Computed values

## LiMn2AsO6 (space group #146)
r2SCAN+U results
V/N: 9.9 A^3/atom

## ZrReAl (space group #63)
DFT (PBE) results
V/N: 17.3 A^3/atom

## BaPtSi (space group #187)
DFT (PBE) results
V/N: 25.8 A^3/atom

## MnNi2Be (space group #123)
r2SCAN+rVV10 results
V/N: 10.1 A^3/atom

## CsAu4Sb2 (space group R-3m)
r2SCAN+rVV10 results
V/N: 26.3 A^3/atom

## Zr3Fe4Ge4 (space group #139)
DFT (r2SCAN) results
V/N: 15.9 A^3/atom

## Mn6IrGa (space group #187)
DFT (r2SCAN) results
V/N: 14.3 A^3/atom

## NiFeF5 (space group C2)
r2SCAN+U results
V/N: 11.5 A^3/atom

## Li3P2O2N3 (space group #4)
DFT (r2SCAN) results
V/N: 9.4 A^3/atom

## RhVO4 (space group I41md)
r2SCAN+rVV10 results
V/N: 10.1 A^3/atom

## Ni2ZnSb (space group Fm-3m)
DFT (r2SCAN) results
V/N: 13.6 A^3/atom

## Hf4Os7Si6 (space group #229)
DFT (PBE) results
V/N: 15.4 A^3/atom

## Sc3HgN (space group Pm-3m)
DFT (PBE) results
V/N: 17.6 A^3/atom

## Sr2HfZrO6 (space group #14)
DFT (PBE) results
V/N: 14.0 A^3/atom

## Ge (germanium) (space group #166)
DFT (r2SCAN) results
V/N: 22.7 A^3/atom
expt.: Ge (Fd-3m): volume = 22.63 Å³/atom (298 K, diffraction)

## NaBe4P3 (space group P-3m1)
DFT (r2SCAN) results
V/N: 14.6 A^3/atom

## CoNiP (space group F-43m)
DFT (r2SCAN) results
V/N: 11.5 A^3/atom

## MnCoAs (space group #129)
DFT (PBE) results
V/N: 13.3 A^3/atom

## L10 NiAu
DFT (PBEsol) results
V/N: 13.7 A^3/atom

## Li3Ru5Si2 (space group #139)
DFT (r2SCAN) results
V/N: 12.2 A^3/atom

## Ti2FeRh5B2 (space group #127)
DFT (r2SCAN) results
V/N: 12.5 A^3/atom

## CsLaTc2O6 (space group Fm-3m)
r2SCAN+rVV10 results
V/N: 12.8 A^3/atom

## NbIBr3 (space group C2/m)
r2SCAN+rVV10 results
V/N: 30.8 A^3/atom

## Mn3Ni8BeAl4 (space group #123)
DFT (r2SCAN) results
V/N: 11.6 A^3/atom

## CaRhPdP2 (space group #119)
DFT (r2SCAN) results
V/N: 16.0 A^3/atom

## Ta2OsPtSn2 (space group #122)
r2SCAN+rVV10 results
V/N: 19.9 A^3/atom

## KCrCl3 (space group #9)
r2SCAN+U results
V/N: 25.5 A^3/atom

## Ta2VRe (space group #225)
DFT (r2SCAN) results
V/N: 16.0 A^3/atom

## Lu2CoGe2 (space group C2/m)
DFT (r2SCAN) results
V/N: 18.3 A^3/atom

## Pb4MnTe5 (space group #166)
DFT (r2SCAN) results
V/N: 32.8 A^3/atom

## PrBe2Si2 (space group #139)
DFT (PBE) results
V/N: 15.8 A^3/atom

## Na2Mn(SO4)F2 (space group Cmcm)
DFT (r2SCAN) results
V/N: 12.5 A^3/atom